[r²SCAN] Hf2ZnC (hafnium zinc carbide) [Cmcm]: formation energy per atom = -0.69 eV/atom
[HSE06, on the structure from r2SCAN] K2O8V3 fresnoite: ion-clamped dielectric constant = 3.17
[a thermal average over PBEsol's bands (fitted to HSE06's, with spin-orbit coupling)] Ga2Mg2SSe4 [P-3m1]: conductivity effective mass of holes from the HSE06 band structure = 0.912 m_0
[HSE] CuMg2InS4 (copper magnesium indium sulfide) [Pmn21]: computed Eg (direct) = 2.43 eV, computed electronic band gap Eg with SOC included = 2.42 eV
[PBEsol, with independent particles] NaCl-type BiSc, gap: HSE06, wavelength: 365, period: 100, width: 30, height: 150: index of refraction of the film at 365 nm = 2.41, k_film(365 nm) = 2.99
[Boltzmann equation in the hybrid HSE06, with Mg's mass set to 112.4] chalcopyrite MgP2Sn, temperature: 300, mass of: Mg, mass: 112.4: orientationally averaged κph at T = 300 K from the BTE with HSE06 force constants and an artificial mass for one element = 25.95 W/m-K, maximum directional κ_lat at T = 300 K from the phonon BTE with HSE06 force constants and an artificial mass for one element = 27.57 W/m-K, lattice thermal conductivity along the least conductive direction at 300 K (BTE, HSE06, atomic mass of one element changed) = 25.14 W/m-K, κL,max/κL,min at 300 K (HSE06 phonon BTE, mass of one element altered) = 1.10, average κL without isotope scattering at 300 K (HSE06 BTE, one element's mass modified) = 28.76 W/m-K, average phonon linewidth-to-frequency ratio at 300 K from the HSE06 Boltzmann transport equation with the mass of one element altered = 0.40 %
[derived from AMSET without the carriers' screening of phonons (r2SCAN's bands fitted to HSE06's, with spin-orbit coupling), and from the phonons' Boltzmann equation (r2SCAN+rVV10)] CaMgS2 (calcium magnesium sulfide) [R-3m]: ZT_max (n-type, T = 600 K, κph scaled from 300 K) = 0.092
[HSEsol] CsErSe2 (cesium erbium selenide) [R-3m] (remark: 4f levels left out): computed Eg (direct) = 3.33 eV, computed electronic band gap Eg with SOC included = 2.30 eV
[Meep, on r2SCAN] GeTe3Y4 [Cmmm]: polarization extinction ratio (PER) of the wire grid at 365 nm = 15.6 dB, wire grid polarizer transmission (365 nm) = 72 %
[HSE] BaCu2SnS4 [P3121]: computed Eg (direct) = 1.65 eV [observed: band gap 1.88 eV (UV-vis diffuse reflectance)]
[HSE06+D3] LuBiTe3 [R3m], temperature: 300: lattice thermal conductivity along the c axis at 300 K (BTE, HSE06) = 1.76 W/m-K
[r2SCAN+rVV10] (111)-oriented BiGeLa surface [Cmcm]: surface energy per unit area = 0.86 J/m²